Relaxed structures from a DFT study of interstitial Au in Dy2O3 (Ia-3)

They can include metastable forms and reference structures, such as a clean host or a free molecule. Learned potentials proposed many of the starting structures, and made any amorphous part.

A periodic cell (AuDy32O48, charge +2, net moment 1 μB), relaxed in HSE06 with forces of up to 0.16 eV/Å left:
81
Lattice="0 0 -10.5989 0 10.5989 0 10.5989 0 0" pbc="T T T"
Dy 2.662 3.003 -10.596
Dy 0.012 5.284 -10.594
Dy 5.301 10.592 -10.595
O 3.807 1.374 -9.56
O 6.79 3.929 -9.555
O 1.513 6.675 -9.561
O 9.172 9.305 -9.64
O 9.562 1.56 -9.25
O 1.047 3.801 -9.222
O 6.454 6.869 -9.171
O 4.251 9.076 -9.22
O 6.672 1.064 -9.099
O 3.944 4.288 -9.099
O 1.425 9.609 -9.146
O 9.192 6.473 -9.016
Dy 5.269 2.644 -8.301
Dy 0.193 8.002 -8.33
Dy 3 0.023 -7.952
Dy 8.328 0.167 -8.012
Dy 7.569 5.13 -7.885
Dy 2.298 5.274 -7.945
Au 7.949 7.948 -7.949
Dy 0.029 2.653 -7.596
Dy 5.105 7.894 -7.567
O 6.705 9.423 -6.88
O 1.355 1.009 -6.798
O 9.226 4.233 -6.798
O 3.874 6.287 -6.751
O 4.252 1.496 -6.675
O 1.048 6.819 -6.677
O 9.444 9.027 -6.726
O 6.335 3.737 -6.647
O 9.107 1.369 -6.342
O 1.492 3.923 -6.337
O 6.726 6.591 -6.257
O 3.785 9.221 -6.336
Dy 5.287 0.013 -5.303
Dy 2.636 2.295 -5.301
Dy 7.952 2.965 -5.259
Dy 5.255 5.239 -5.258
Dy 10.596 5.303 -5.302
Dy 2.632 7.592 -5.259
Dy 10.591 10.594 -5.284
Dy 7.895 8.237 -5.118
O 6.785 1.354 -4.264
O 1.478 9.222 -4.269
O 3.757 3.89 -4.204
O 9.101 6.654 -4.223
O 1.014 1.47 -3.954
O 9.56 3.805 -3.933
O 4.248 6.775 -3.914
O 6.306 9.124 -3.919
O 3.938 1.008 -3.839
O 6.658 4.218 -3.773
O 1.366 6.332 -3.8
O 9.214 9.528 -3.794
Dy 5.28 2.63 -2.975
Dy 0.026 7.944 -2.982
Dy 8.286 5.264 -2.652
Dy 2.316 10.595 -2.669
Dy 7.611 0.033 -2.646
Dy 2.983 5.301 -2.629
Dy 0.019 2.667 -2.324
Dy 5.272 7.952 -2.316
O 9.239 1.08 -1.525
O 1.361 4.289 -1.459
O 6.683 6.367 -1.504
O 3.933 9.564 -1.498
O 6.337 1.492 -1.365
O 9.592 6.771 -1.379
O 1.051 9.121 -1.385
O 4.284 3.827 -1.345
O 1.541 1.407 -1.094
O 6.796 9.242 -1.076
O 9.113 3.943 -1.034
O 3.821 6.674 -1.029
Dy 8.002 7.659 -0.18
Dy 0.043 0.058 -0.04
Dy 7.945 2.332 -0.039
Dy 5.307 5.302 -0.014
Dy 2.667 8.304 -0.039

A periodic cell (AuDy32O48, charge +1), relaxed in HSE06 with forces of up to 0.18 eV/Å left:
81
Lattice="0 0 -10.5989 0 10.5989 0 10.5989 0 0" pbc="T T T"
Dy 7.942 2.278 -10.578
Dy 2.647 2.971 -10.589
Dy 0.003 5.295 -10.581
Dy 5.276 5.296 -10.595
Dy 7.957 7.617 -10.586
Dy 2.622 8.284 -10.566
Dy 5.283 10.592 -10.584
Dy 10.59 10.552 -10.546
O 6.76 3.9 -9.593
O 3.791 1.361 -9.54
O 1.476 6.666 -9.508
O 9.11 9.185 -9.492
O 9.557 1.472 -9.212
O 1.054 3.787 -9.239
O 6.313 6.805 -9.232
O 4.231 9.101 -9.223
O 6.668 1.033 -9.094
O 3.938 4.239 -9.097
O 9.197 6.32 -9.092
O 1.341 9.498 -9.039
Dy 5.29 2.626 -8.283
Dy 10.575 7.875 -8.18
Dy 7.501 5.287 -8.074
Dy 2.342 5.298 -7.971
Dy 2.971 10.58 -7.952
Dy 8.292 0.002 -7.943
Dy 0.025 2.61 -7.642
Dy 5.268 7.97 -7.603
O 9.237 4.234 -6.897
O 1.37 1.017 -6.79
O 3.924 6.356 -6.782
O 6.629 9.612 -6.799
O 4.27 1.47 -6.675
O 6.348 3.806 -6.666
O 9.548 9.123 -6.628
O 1.076 6.646 -6.529
O 1.655 3.793 -6.448
O 9.108 1.384 -6.343
O 6.728 6.739 -6.338
O 3.782 9.236 -6.327
Au 8.825 5.791 -5.664
Dy 0.003 0.027 -5.275
Dy 5.274 0.017 -5.282
Dy 2.709 2.212 -5.293
Dy 7.942 2.953 -5.283
Dy 5.275 5.3 -5.29
Dy 2.666 7.644 -5.26
Dy 7.862 8.486 -5.271
Dy 0.606 4.951 -5.015
O 3.705 3.953 -4.251
O 6.788 1.384 -4.247
O 1.48 9.242 -4.225
O 8.811 6.892 -4.002
O 1.06 1.53 -3.907
O 9.61 3.769 -3.894
O 4.263 6.801 -3.902
O 6.282 9.171 -3.881
O 3.935 1.035 -3.763
O 6.652 4.241 -3.78
O 9.21 9.642 -3.785
O 1.405 6.41 -3.658
Dy 5.285 2.652 -2.968
Dy 10.561 8.005 -2.948
Dy 7.583 0.027 -2.608
Dy 3.038 5.32 -2.559
Dy 8.25 5.254 -2.554
Dy 2.304 10.595 -2.613
Dy 5.305 7.957 -2.279
Dy 10.593 2.6 -2.239
O 1.37 4.244 -1.51
O 6.66 6.329 -1.462
O 3.912 9.544 -1.474
O 9.215 1.01 -1.442
O 6.321 1.511 -1.358
O 4.253 3.8 -1.356
O 9.556 6.784 -1.341
O 1.024 9.096 -1.347
O 1.489 1.34 -0.999
O 9.105 3.901 -0.992
O 3.806 6.686 -0.992
O 6.796 9.231 -1.018

A periodic cell (AuDy32O48, net moment 1 μB), relaxed in HSE06:
81
Lattice="0 0 -10.5989 0 10.5989 0 10.5989 0 0" pbc="T T T"
Dy 0.064 0.065 -10.54
O 3.926 1.375 -9.763
O 6.786 3.919 -9.582
O 1.489 6.677 -9.579
O 9.125 9.251 -9.571
O 6.351 6.799 -9.254
O 4.285 9.035 -9.251
O 9.506 1.509 -9.194
O 0.845 3.925 -9.232
O 3.914 4.331 -9.197
O 6.676 1.025 -9.115
O 9.208 6.358 -9.119
O 1.409 9.507 -9.095
Dy 5.29 2.633 -8.352
Au 2.257 2.256 -8.349
Dy 10.587 7.945 -8.302
Dy 2.253 5.29 -7.972
Dy 7.582 5.3 -7.986
Dy 8.264 10.568 -7.954
Dy 3.07 10.38 -7.915
Dy 5.313 7.882 -7.608
Dy 10.381 2.688 -7.534
O 9.14 4.308 -6.758
O 3.895 6.307 -6.817
O 6.658 9.509 -6.814
O 1.372 0.844 -6.679
O 4.33 1.407 -6.691
O 6.306 3.788 -6.709
O 1.022 6.786 -6.685
O 9.533 9.079 -6.671
O 6.785 6.639 -6.354
O 9.034 1.353 -6.319
O 1.407 3.914 -6.274
O 3.846 9.14 -6.295
Dy 2.632 2.253 -5.314
Dy 7.881 2.997 -5.291
Dy 5.265 5.265 -5.34
Dy 10.567 5.31 -5.284
Dy 2.618 7.582 -5.304
Dy 7.943 8.26 -5.305
Dy 5.321 10.567 -5.294
Dy 10.56 10.571 -5.266
O 6.798 1.351 -4.254
O 3.787 3.895 -4.298
O 9.082 6.67 -4.239
O 1.485 9.208 -4.246
O 4.251 6.785 -3.965
O 1.025 1.489 -3.928
O 9.509 3.791 -3.946
O 6.364 9.082 -3.935
O 3.919 1.023 -3.818
O 6.639 4.251 -3.82
O 1.35 6.351 -3.806
O 9.212 9.515 -3.785
Dy 5.3 2.619 -3.022
Dy 10.589 7.955 -2.972
Dy 2.996 5.314 -2.723
Dy 8.26 5.299 -2.661
Dy 2.302 10.587 -2.659
Dy 7.632 10.589 -2.65
Dy 10.568 2.65 -2.34
Dy 5.299 7.944 -2.344
O 1.353 4.286 -1.571
O 9.25 1.034 -1.479
O 4.308 3.847 -1.465
O 6.669 6.365 -1.523
O 3.933 9.534 -1.526
O 6.358 1.485 -1.397
O 9.515 6.819 -1.392
O 1.033 9.125 -1.353
O 1.508 1.41 -1.098
O 9.078 3.933 -1.071
O 3.791 6.659 -1.095
O 6.819 9.212 -1.089
Dy 2.688 3.071 -0.224
Dy 7.945 2.302 -0.018
Dy 5.31 5.321 -0.038
Dy 10.571 5.337 -0.045
Dy 7.955 7.632 -0.016
Dy 2.65 8.264 -0.037
Dy 5.337 10.56 -0.034

A periodic cell (AuDy32O48, charge -1), relaxed in HSE06 with forces of up to 0.17 eV/Å left:
81
Lattice="0 0 -10.5989 0 10.5989 0 10.5989 0 0" pbc="T T T"
Dy 7.965 2.29 -10.58
Dy 5.63 10.349 -10.565
Dy 0.04 10.535 -10.586
Dy 5.162 5.404 -10.437
Dy 2.816 8.133 -10.435
Au 3.172 0.797 -10.161
O 1.302 6.664 -9.673
O 9.104 9.198 -9.567
O 6.756 3.884 -9.527
O 9.583 1.463 -9.226
O 0.984 3.851 -9.243
O 6.534 6.778 -9.198
O 6.708 1.008 -9.078
O 3.868 3.951 -9.096
O 9.221 6.265 -9.09
O 3.874 6.664 -9.139
O 4.396 9.249 -9.099
O 1.397 9.46 -9.018
Dy 5.317 2.57 -8.265
Dy 10.581 7.88 -8.301
Dy 2.408 5.385 -8.067
Dy 7.63 5.218 -7.952
Dy 8.326 10.546 -7.914
Dy 5.199 7.712 -7.674
Dy 2.948 10.357 -7.664
Dy 0.067 2.617 -7.615
O 9.249 4.177 -6.811
O 6.709 9.498 -6.806
O 1.373 0.977 -6.741
O 4.241 1.361 -6.694
O 6.346 3.681 -6.671
O 1.069 6.766 -6.704
O 9.573 9.054 -6.661
O 3.895 6.143 -6.579
O 9.14 1.319 -6.326
O 1.524 3.868 -6.332
O 6.803 6.56 -6.338
O 3.875 9.059 -6.217
Dy 2.67 2.263 -5.288
Dy 7.97 2.919 -5.303
Dy 0.024 5.242 -5.342
Dy 5.337 5.194 -5.262
Dy 2.663 7.484 -5.257
Dy 7.952 8.207 -5.339
Dy 0.016 10.538 -5.267
Dy 5.376 10.514 -5.299
O 9.115 6.611 -4.272
O 6.827 1.309 -4.245
O 3.847 3.824 -4.233
O 1.542 9.18 -4.236
O 9.554 3.759 -3.964
O 1.073 1.435 -3.921
O 4.312 6.713 -3.93
O 6.393 9.034 -3.947
O 3.967 0.966 -3.796
O 6.688 4.131 -3.763
O 1.365 6.29 -3.823
O 9.26 9.48 -3.807
Dy 0.033 7.899 -2.972
Dy 5.299 2.567 -2.91
Dy 3.013 5.26 -2.714
Dy 8.261 5.258 -2.671
Dy 7.675 10.544 -2.688
Dy 2.364 10.521 -2.615
Dy 10.561 2.598 -2.354
Dy 5.333 7.86 -2.347
O 1.28 4.294 -1.601
O 9.246 0.982 -1.482
O 6.652 6.28 -1.459
O 4.24 3.84 -1.376
O 9.54 6.74 -1.415
O 1.077 9.072 -1.357
O 4.049 9.484 -1.443
O 6.403 1.394 -1.338
O 3.773 6.65 -1.218
O 1.445 1.409 -1.12
O 9.048 3.869 -1.095
O 6.943 9.11 -1.138
Dy 2.518 3.235 -0.12
Dy 10.513 5.274 -0.016
Dy 8.002 7.523 -0.015

A periodic cell (AuDy32O48, charge -2, net moment 1 μB), relaxed in HSE06 with forces of up to 0.19 eV/Å left:
81
Lattice="0 0 -10.5989 0 10.5989 0 10.5989 0 0" pbc="T T T"
Dy 7.965 2.28 -10.58
Dy 0.126 10.591 -10.515
Dy 5.158 5.412 -10.443
Dy 2.815 8.139 -10.441
Au 3.192 0.902 -10.095
O 1.295 6.658 -9.686
O 9.12 9.206 -9.558
O 6.744 3.878 -9.537
O 9.56 1.474 -9.207
O 0.959 3.894 -9.239
O 6.537 6.788 -9.197
O 6.702 0.994 -9.089
O 3.865 3.979 -9.101
O 9.204 6.25 -9.105
O 3.874 6.68 -9.138
O 4.383 9.273 -9.11
O 1.389 9.372 -8.965
Dy 5.281 2.544 -8.295
Dy 10.558 7.854 -8.295
Dy 2.402 5.398 -8.077
Dy 7.62 5.205 -7.963
Dy 8.323 10.541 -7.919
Dy 5.196 7.729 -7.678
Dy 2.894 10.357 -7.676
Dy 0.107 2.599 -7.633
O 9.254 4.173 -6.823
O 6.71 9.484 -6.814
O 1.364 0.959 -6.694
O 4.244 1.361 -6.686
O 6.338 3.666 -6.687
O 1.064 6.76 -6.694
O 9.573 9.049 -6.651
O 3.892 6.148 -6.584
O 9.141 1.314 -6.324
O 1.538 3.866 -6.334
O 6.802 6.548 -6.338
O 3.885 9.054 -6.217
Dy 2.676 2.25 -5.285
Dy 7.964 2.912 -5.315
Dy 0.026 5.232 -5.341
Dy 5.324 5.174 -5.277
Dy 2.666 7.491 -5.253
Dy 7.953 8.198 -5.339
Dy 5.372 10.511 -5.31
Dy 0.012 10.539 -5.243
O 6.834 1.302 -4.252
O 9.12 6.607 -4.271
O 3.842 3.815 -4.23
O 1.554 9.188 -4.216
O 9.544 3.754 -3.975
O 6.401 9.027 -3.958
O 1.073 1.444 -3.916
O 4.313 6.699 -3.942
O 3.978 0.963 -3.804
O 6.682 4.132 -3.768
O 1.361 6.297 -3.823
O 9.266 9.46 -3.798
Dy 0.053 7.912 -2.95
Dy 5.29 2.558 -2.881
Dy 3.013 5.262 -2.714
Dy 8.258 5.253 -2.673
Dy 7.69 10.542 -2.681
Dy 2.4 10.547 -2.568
Dy 10.55 2.59 -2.358
Dy 5.342 7.844 -2.361
O 1.265 4.299 -1.621
O 9.27 0.968 -1.464
O 6.662 6.271 -1.452
O 4.054 9.407 -1.479
O 6.462 1.398 -1.368
O 4.253 3.88 -1.388
O 9.53 6.754 -1.421
O 1.095 9.09 -1.325
O 3.767 6.641 -1.22
O 6.937 9.107 -1.164
O 1.433 1.43 -1.148
O 9.04 3.867 -1.099
Dy 2.509 3.252 -0.122
Dy 10.505 5.281 -0.029
Dy 8.001 7.545 -0.015
Dy 5.589 10.374 -0.003

A periodic cell (AuDy32O48, charge -3, net moment 2 μB), relaxed in HSE06 with forces of up to 0.19 eV/Å left:
81
Lattice="0 0 -10.5989 0 10.5989 0 10.5989 0 0" pbc="T T T"
Dy 7.967 2.269 -10.569
Dy 0.13 10.587 -10.499
Dy 5.157 5.405 -10.447
Dy 2.819 8.138 -10.443
Au 3.202 0.891 -10.077
O 1.292 6.654 -9.689
O 6.74 3.877 -9.526
O 9.127 9.189 -9.546
O 9.567 1.473 -9.2
O 0.96 3.889 -9.247
O 6.542 6.781 -9.197
O 6.691 0.989 -9.099
O 3.861 3.964 -9.111
O 9.206 6.237 -9.103
O 3.878 6.675 -9.144
O 4.383 9.281 -9.12
O 1.389 9.35 -8.956
Dy 5.289 2.545 -8.28
Dy 10.551 7.85 -8.281
Dy 2.407 5.391 -8.084
Dy 7.625 5.186 -7.946
Dy 8.316 10.533 -7.926
Dy 5.196 7.73 -7.687
Dy 2.848 10.348 -7.652
Dy 0.101 2.6 -7.634
O 9.266 4.176 -6.807
O 6.698 9.473 -6.827
O 1.337 0.969 -6.669
O 4.224 1.35 -6.702
O 6.354 3.646 -6.667
O 1.086 6.772 -6.702
O 3.9 6.142 -6.583
O 9.566 9.067 -6.638
O 9.123 1.329 -6.405
O 1.551 3.878 -6.349
O 6.804 6.545 -6.343
O 3.875 9.043 -6.234
Dy 2.683 2.259 -5.29
Dy 0.036 5.249 -5.347
Dy 5.345 5.163 -5.277
Dy 2.667 7.503 -5.251
Dy 7.957 8.197 -5.338
Dy 5.353 10.504 -5.322
Dy 10.528 0.034 -5.155
Dy 8.034 2.867 -5.231
O 6.721 1.322 -4.297
O 9.125 6.612 -4.284
O 3.848 3.825 -4.234
O 1.543 9.206 -4.203
O 9.595 3.857 -3.958
O 6.401 9.043 -3.971
O 1.16 1.467 -3.897
O 4.324 6.705 -3.945
O 3.971 0.954 -3.809
O 6.696 4.136 -3.75
O 1.374 6.31 -3.83
O 9.251 9.382 -3.784
Dy 5.281 2.555 -2.896
Dy 0.064 7.913 -2.947
Dy 7.737 0.025 -2.747
Dy 3.008 5.262 -2.714
Dy 8.275 5.263 -2.676
Dy 2.404 10.557 -2.564
Dy 10.466 2.507 -2.4
Dy 5.366 7.855 -2.369
O 1.253 4.299 -1.642
O 4.066 9.402 -1.487
O 6.464 1.416 -1.383
O 4.243 3.882 -1.389
O 6.664 6.276 -1.448
O 9.535 6.751 -1.415
O 9.251 0.909 -1.349
O 1.111 9.082 -1.312
O 3.776 6.646 -1.227
O 6.968 9.121 -1.184
O 1.404 1.427 -1.146
O 9.028 3.853 -1.101
Dy 2.483 3.245 -0.154
Dy 10.509 5.266 -0.043
Dy 8.003 7.55 -0.019
Dy 5.605 10.37 -0.038

A periodic cell (AuDy32O48, charge +3, net moment 2 μB), relaxed in HSE06 with forces of up to 0.19 eV/Å left:
81
Lattice="0 0 -10.5989 0 10.5989 0 10.5989 0 0" pbc="T T T"
Dy 5.285 0.01 -10.596
Dy 2.644 2.996 -10.595
O 3.793 1.38 -9.556
O 6.758 3.921 -9.587
O 1.51 6.674 -9.534
O 9.016 9.214 -9.428
O 9.532 1.524 -9.22
O 1.04 3.804 -9.217
O 6.457 6.88 -9.198
O 4.216 9.093 -9.235
O 6.646 1.077 -9.081
O 3.925 4.287 -9.11
O 1.372 9.598 -9.123
O 9.198 6.469 -9.015
Dy 5.244 2.655 -8.291
Dy 0.208 7.971 -8.272
Dy 2.972 0.041 -7.952
Dy 7.607 5.085 -7.96
Dy 8.27 0.221 -7.922
Dy 2.307 5.266 -7.93
Au 7.939 7.953 -7.941
Dy 0.035 2.652 -7.592
Dy 5.071 7.935 -7.61
O 6.68 9.436 -6.867
O 1.354 1.02 -6.772
O 9.232 4.23 -6.801
O 3.907 6.308 -6.759
O 4.238 1.504 -6.665
O 6.346 3.783 -6.662
O 9.421 9.025 -6.684
O 1.063 6.812 -6.646
O 6.862 6.692 -6.455
O 9.12 1.386 -6.295
O 1.486 3.927 -6.326
O 3.769 9.232 -6.349
Dy 0.009 0.017 -5.252
Dy 5.249 0.024 -5.279
Dy 2.634 2.311 -5.287
Dy 7.949 2.986 -5.255
Dy 5.276 5.263 -5.271
Dy 10.592 5.297 -5.285
Dy 2.641 7.604 -5.245
Dy 7.92 8.284 -5.073
O 6.77 1.369 -4.274
O 3.808 3.934 -4.261
O 9.079 6.66 -4.219
O 1.489 9.229 -4.24
O 1.018 1.482 -3.923
O 9.553 3.805 -3.915
O 4.272 6.784 -3.926
O 6.293 9.135 -3.909
O 3.921 1.033 -3.812
O 6.662 4.252 -3.791
O 1.366 6.339 -3.795
O 9.217 9.547 -3.772
Dy 5.285 2.649 -2.984
Dy 0.024 7.942 -2.975
Dy 2.298 0.008 -2.637
Dy 7.588 0.048 -2.642
Dy 2.981 5.3 -2.646
Dy 8.289 5.259 -2.642
Dy 10.593 2.658 -2.299
Dy 5.255 7.963 -2.309
O 9.215 1.055 -1.492
O 1.358 4.274 -1.472
O 6.66 6.359 -1.511
O 3.913 9.567 -1.488
O 6.324 1.502 -1.368
O 4.261 3.824 -1.361
O 9.585 6.771 -1.374
O 1.007 9.121 -1.357
O 6.798 9.246 -1.064
O 1.47 1.373 -1.022
O 9.107 3.938 -1.009
O 3.79 6.676 -1.043
Dy 7.957 7.622 -0.21
Dy 0.002 0.043 -0.012
Dy 7.928 2.321 -0.029
Dy 0.029 5.284 -0.005
Dy 5.27 5.29 -0.032
Dy 2.638 8.302 -0.038

A periodic cell (AuDy32O48, charge -3), relaxed in HSE06 with forces of up to 0.24 eV/Å left:
81
Lattice="0 0 -10.5989 0 10.5989 0 10.5989 0 0" pbc="T T T"
Dy 7.966 2.277 -10.577
Dy 0.17 0.026 -10.475
Dy 5.153 5.419 -10.445
Dy 2.819 8.149 -10.444
Au 3.206 0.946 -10.109
O 1.292 6.663 -9.695
O 6.736 3.876 -9.544
O 9.121 9.205 -9.545
O 9.543 1.478 -9.195
O 0.94 3.928 -9.232
O 6.539 6.792 -9.195
O 6.696 0.987 -9.096
O 3.861 4.005 -9.109
O 9.195 6.245 -9.114
O 3.871 6.691 -9.135
O 4.382 9.28 -9.116
O 1.384 9.332 -8.942
Dy 5.245 2.524 -8.323
Dy 10.545 7.844 -8.29
Dy 2.397 5.406 -8.083
Dy 7.614 5.191 -7.968
Dy 8.321 10.542 -7.918
Dy 0.146 2.58 -7.654
Dy 5.192 7.739 -7.679
Dy 2.854 10.364 -7.698
O 9.257 4.172 -6.831
O 6.718 9.475 -6.818
O 1.365 0.945 -6.661
O 4.254 1.361 -6.681
O 6.329 3.655 -6.7
O 1.058 6.755 -6.69
O 3.888 6.147 -6.584
O 9.577 9.049 -6.642
O 9.147 1.309 -6.316
O 1.546 3.863 -6.331
O 6.801 6.537 -6.335
O 3.898 9.05 -6.221
Dy 2.684 2.24 -5.282
Dy 7.955 2.905 -5.322
Dy 0.025 5.222 -5.343
Dy 5.316 5.153 -5.28
Dy 2.665 7.504 -5.255
Dy 7.957 8.19 -5.339
Dy 5.369 10.509 -5.321
Dy 0.022 10.538 -5.223
O 6.836 1.295 -4.256
O 9.123 6.602 -4.271
O 3.835 3.807 -4.223
O 1.566 9.193 -4.198
O 9.532 3.751 -3.98
O 4.31 6.691 -3.951
O 6.408 9.019 -3.97
O 1.078 1.453 -3.907
O 3.981 0.949 -3.824
O 6.672 4.126 -3.763
O 1.358 6.304 -3.826
O 9.274 9.447 -3.794
Dy 0.071 7.926 -2.937
Dy 5.257 2.531 -2.83
Dy 3.011 5.264 -2.714
Dy 8.251 5.251 -2.678
Dy 7.702 10.542 -2.683
Dy 2.438 10.589 -2.509
Dy 10.541 2.587 -2.356
Dy 5.352 7.832 -2.375
O 1.258 4.302 -1.631
O 9.275 0.965 -1.459
O 4.065 9.352 -1.499
O 6.513 1.397 -1.385
O 4.269 3.93 -1.397
O 6.667 6.268 -1.447
O 9.526 6.764 -1.423
O 1.11 9.102 -1.307
O 3.762 6.642 -1.22
O 6.942 9.101 -1.192
O 1.39 1.439 -1.148
O 9.034 3.872 -1.101
Dy 2.51 3.254 -0.122
Dy 10.504 5.285 -0.036
Dy 7.997 7.56 -0.016
Dy 5.569 10.386 -0.027

A periodic cell (AuDy32O48, charge +5), relaxed in DD-RSH-CAM:
81
Lattice="0 0 -10.5989 0 10.5989 0 10.5989 0 0" pbc="T T T"
O 3.807 1.382 -9.559
O 6.761 3.939 -9.616
O 1.485 6.669 -9.526
O 4.191 9.079 -9.26
O 8.842 9.137 -9.278
O 9.527 1.484 -9.228
O 1.053 3.792 -9.227
O 6.637 1.106 -9.08
O 3.932 4.301 -9.132
O 6.62 7.055 -9.138
O 1.359 9.615 -9.135
O 9.138 6.618 -8.84
Dy 5.235 2.67 -8.294
Dy 0.281 7.977 -8.235
Dy 2.986 0.048 -7.966
Dy 7.662 5.016 -7.978
Dy 8.235 0.281 -7.919
Dy 2.313 5.249 -7.932
Au 7.949 7.948 -7.948
Dy 5.018 7.919 -7.662
Dy 0.063 2.627 -7.603
O 6.759 9.278 -7.056
O 1.367 0.996 -6.765
O 9.261 4.191 -6.817
O 3.94 6.281 -6.762
O 9.278 8.841 -6.759
O 4.246 1.505 -6.67
O 6.37 3.813 -6.669
O 1.107 6.817 -6.637
O 7.056 6.758 -6.619
O 3.813 9.227 -6.371
O 9.136 1.358 -6.281
O 1.492 3.915 -6.338
Dy 2.638 2.315 -5.297
Dy 7.966 2.985 -5.252
Dy 5.242 5.207 -5.254
Dy 0.01 5.288 -5.288
Dy 5.208 0.044 -5.242
Dy 0.044 0.056 -5.207
Dy 2.671 7.601 -5.235
Dy 7.919 8.234 -5.018
O 6.766 1.367 -4.302
O 3.817 3.919 -4.262
O 9.08 6.637 -4.191
O 1.506 9.226 -4.246
O 1.036 1.481 -3.92
O 9.559 3.805 -3.916
O 4.302 6.766 -3.932
O 6.281 9.135 -3.94
O 3.92 1.035 -3.817
O 6.671 4.245 -3.792
O 1.383 6.338 -3.805
O 9.227 9.526 -3.813
Dy 5.296 2.637 -2.983
Dy 0.048 7.931 -2.985
Dy 7.602 0.062 -2.671
Dy 2.984 5.297 -2.66
Dy 2.315 0.001 -2.638
Dy 8.295 5.234 -2.627
Dy 0.002 2.66 -2.315
Dy 5.251 7.965 -2.312
O 9.227 1.052 -1.506
O 1.378 4.262 -1.482
O 6.67 6.37 -1.485
O 3.916 9.558 -1.493
O 6.338 1.492 -1.383
O 4.262 3.816 -1.378
O 9.616 6.761 -1.358
O 0.996 9.131 -1.366
O 3.792 6.67 -1.053
O 6.817 9.26 -1.107
O 1.482 1.378 -1.036
O 9.131 3.931 -0.996
Dy 7.978 7.662 -0.281
Dy 5.254 5.242 -0.091
Dy 0.091 5.253 -0.056
Dy 2.628 8.294 -0.063
Dy 5.289 0.009 -0.01
Dy 0.056 0.09 -0.044
Dy 7.932 2.312 -0.046
Dy 2.66 2.983 -0.002

A periodic cell (AuDy32O48, charge +4, net moment 1 μB), relaxed in DD-RSH-CAM:
81
Lattice="0 0 -10.5989 0 10.5989 0 10.5989 0 0" pbc="T T T"
O 3.8 1.376 -9.558
O 6.748 3.895 -9.619
O 1.474 6.68 -9.523
O 6.406 6.819 -9.264
O 4.201 9.087 -9.254
O 8.872 9.136 -9.283
O 9.545 1.487 -9.226
O 1.044 3.808 -9.226
O 6.651 1.077 -9.073
O 3.92 4.279 -9.127
O 1.359 9.607 -9.13
O 9.11 6.597 -8.882
Dy 5.242 2.651 -8.3
Dy 0.234 7.997 -8.219
Dy 2.986 0.034 -7.96
Dy 7.621 5.038 -8
Dy 8.277 0.259 -7.897
Dy 2.312 5.263 -7.937
Au 7.949 7.948 -7.949
Dy 5.065 7.899 -7.678
Dy 0.056 2.646 -7.597
O 6.788 9.299 -7.015
O 1.378 1.018 -6.77
O 9.246 4.22 -6.824
O 3.939 6.289 -6.767
O 4.254 1.489 -6.671
O 6.352 3.81 -6.671
O 1.097 6.809 -6.643
O 7.025 6.76 -6.614
O 9.492 9.076 -6.633
O 3.824 9.216 -6.374
O 9.15 1.402 -6.278
O 1.499 3.921 -6.339
Dy 5.231 0.027 -5.257
Dy 2.646 2.311 -5.297
Dy 7.963 2.996 -5.262
Dy 5.257 5.232 -5.258
Dy 0.008 5.294 -5.295
Dy 0.04 0.04 -5.23
Dy 2.665 7.607 -5.25
Dy 7.984 8.285 -5.07
O 6.781 1.36 -4.298
O 3.829 3.923 -4.273
O 9.092 6.654 -4.211
O 1.514 9.227 -4.233
O 6.317 9.122 -3.951
O 1.058 1.498 -3.909
O 9.559 3.811 -3.918
O 4.283 6.772 -3.938
O 3.936 1.025 -3.822
O 6.673 4.247 -3.799
O 1.378 6.339 -3.805
O 9.246 9.543 -3.763
Dy 5.301 2.639 -2.986
Dy 0.044 7.935 -2.966
Dy 7.602 0.043 -2.658
Dy 2.982 5.291 -2.661
Dy 2.316 0.006 -2.637
Dy 8.295 5.254 -2.64
Dy 10.597 2.659 -2.312
Dy 5.254 7.961 -2.332
O 9.224 1.05 -1.5
O 1.363 4.272 -1.477
O 6.652 6.353 -1.535
O 3.92 9.557 -1.493
O 6.339 1.486 -1.38
O 4.241 3.799 -1.389
O 1.015 9.124 -1.36
O 9.58 6.774 -1.347
O 3.784 6.669 -1.065
O 6.805 9.242 -1.087
O 1.47 1.374 -1.026
O 9.116 3.937 -1
Dy 7.913 7.611 -0.228
Dy 5.259 5.257 -0.068
Dy 5.291 0.004 -0.003
Dy 0.041 0.065 -0.04
Dy 7.935 2.301 -0.036
Dy 2.653 2.986 -0.001
Dy 0.068 5.27 -0.041
Dy 2.634 8.289 -0.048
